DFT results

- Y4Ga2O [I4/mmm], (100) surface, 4.5 Å film: HSE06 hybrid DFT calculated energy gap 0.17 eV
- tetragonal GaNiV [I4mm], (110) face, 7.5 Å thin film: GGA-PBEsol calculated energy gap 0.00 eV
- AgBa2Si, (11-20) slab, ca. 9 Å thick, in the ordered crystal's own setting, outermost Ag sites occupied by Zn: HSE06 hybrid DFT calculated energy gap 0.00 eV
- MgZn3O4 [P21/m], (010) surface, 7.5 Å film: DFT-LDA calculated energy gap 0.23 eV; vs expt.: Mg0.25Zn0.75O (alloy, wurtzite, P63mc): band gap 3.8 eV (film, 300 K, optical absorption)
- monoclinic BiF8FeSb [Cm]: revPBE0 calculated energy gap 4.40 eV
- orthorhombic N2OTaY [Pmc2_1]: HISS calculated energy gap 2.92 eV; vs expt.: N2OTaY (alloy, Pnma): band gap 2.1 eV (diffuse reflectance)
- tetragonal NiTi2 [I4/mcm]: r2SCAN meta-GGA calculated energy gap 0.00 eV
- monoclinic CoCuPtTi [P2_1/m]: HSE06 hybrid DFT calculated energy gap 0.00 eV
- MgBe2S3 [Cc]: HSE06 hybrid DFT calculated energy gap 4.10 eV
- monoclinic Bi2GaIn [C2/m]: HSE12s calculated energy gap 0.00 eV
- AlNTi2 MAX phase, (10-10) face, 12.8 Å thin film: GGA-PBEsol calculated energy gap 0.00 eV; vs expt.: bulk AlNTi2 (MAX phase, P63/mmc): band gap 0 eV (a metal, no gap)
- rhombohedral Hf2Te3 [R-3], (11-20) face, 10.3 Å thin film: vdW-DF-cx calculated energy gap 0.00 eV
- monoclinic AlInN4ScY [Cm]: AM05 calculated energy gap 1.22 eV
- Ca2Zn3In [Cm], (010) surface, 9.1 Å film: HSEsol calculated energy gap 0.00 eV
- hexagonal CaHgO2 [P6_3/mmc], (11-20) face, 7.1 Å thin film: HSE06 hybrid DFT calculated energy gap 3.81 eV
- trigonal HgS2SeZn2 [P3m1], (11-20) face, 6.0 Å thin film: HISS+SOC calculated energy gap 2.95 eV
- tetragonal BaMnP2Rh [I-4m2]: HSE06 hybrid DFT calculated energy gap 0.00 eV
- hexagonal CaGeZn [P-6m2], (11-20) face, 8.4 Å thin film: DFT-LDA calculated energy gap 0.00 eV
- orthorhombic Pd2ScY [Immm]: HSE06 hybrid DFT calculated energy gap 0.00 eV
- trigonal Ni3Zn2Zr [P-3m1]: HSE06 hybrid DFT calculated energy gap 0.00 eV
- GeLa4Sb, (001) slab, thickness ≈ 9 Å, indices referred to the ordered cell: HSE06 hybrid DFT calculated energy gap 0.00 eV
- Ca4Ir2PdPtN4 [Fmmm]: GGA-PBEsol calculated energy gap 0.00 eV
- FeAu4, (101) film, about 8 Å thick ({551} on the underlying cubic axes), with Hg for the outermost Au: HSE06 hybrid DFT calculated energy gap 0.00 eV
- Cs2BaI4 [C2/m], (010) surface, 10.1 Å film: HSE12 calculated energy gap 4.67 eV
- cubic FeMoTa2 [Fm-3m]: HSE06 hybrid DFT calculated energy gap 0.00 eV
- tetragonal PtRu [P4/nmm], (110) face, 5.7 Å thin film: HSEsol calculated energy gap 0.00 eV
- ClO2U, 2D sheet: GGA-PBEsol (remark: doubtful: the gap is so narrow that the bands may be crossed or inverted) calculated energy gap 0.03 eV
- TiAl [Pmma], (010) surface, 9.7 Å film: r2SCAN meta-GGA calculated energy gap 0.00 eV; vs expt.: bulk TiAl (P4/mmm): band gap 0 eV (metallic, no gap)
- orthorhombic Al3Ta2 [Fdd2], (100) face, 9.1 Å thin film: BEEF-vdW calculated energy gap 0.00 eV
- tetragonal EuSn2Zn2 [P4/nmm], (100) face, 6.8 Å thin film: r2SCAN meta-GGA calculated energy gap 0.00 eV
- monoclinic CdSe [C2]: HSE06 hybrid DFT (remark: doubtful) calculated energy gap 0.84 eV; vs expt.: CdSe (phase not stated): band gap 1.74 eV (direct, approximate)
- Al2Ir2La, (100) slab, thickness ≈ 8 Å, indices referred to the ordered cell: WC calculated energy gap 0.00 eV